Computed values

Formula	Space group	Method	Computed E_gap [eV]	experiment
Na2BeO2	Ibam, no. 72	HSE06 hybrid DFT	5.52	-
CaF2	P42/mnm, no. 136	HSE06 hybrid DFT	8.93	CaF2 (Fm-3m): band gap = 11.8 eV
KSnSiP2	C2/m, no. 12	HSE06 hybrid DFT	1.69	-
WSeS	P-3m1, no. 164	G0W0 with spin-orbit coupling	1.33	WSeS (P3m1): optical gap = 1.9 eV (film, 1 layer, 0 K, photoluminescence)
ordered Cd0.0625Zn0.9375	P-6m2, no. 187	r2SCAN meta-GGA	0.00	-
CuCdSCl	Pmmn, no. 59	r2SCAN+rVV10	0.34	-
CaSc2HfTe6	C2/m, no. 12	r2SCAN+rVV10	0.64	-
Zn3Re4Si5O6N10	Pm	DFT (PBEsol)	1.61	-
HfVOs	Imma, no. 74	r2SCAN meta-GGA	0.00	-
V9Mn8Fe2	I4/mmm, no. 139	r2SCAN meta-GGA	0.00	-
InTi8Sn7F48	P4/mmm	HSE06 hybrid DFT	2.20	-
Ga4Al2O9	C2/m	HSE06 hybrid DFT	4.41	-
ordered Ge0.125Si0.875	P-43m, no. 215	evGW0	1.17	-
RbY5Te14	P21/m, no. 11	HSE06 hybrid DFT	0.60	-
Zn2InNbN4	Pmn21	HSE06 hybrid DFT	3.15	-
UVO3(AsO4)(SeO4)	P-1, no. 2	DD-r2SCANH with spin-orbit coupling	4.71	-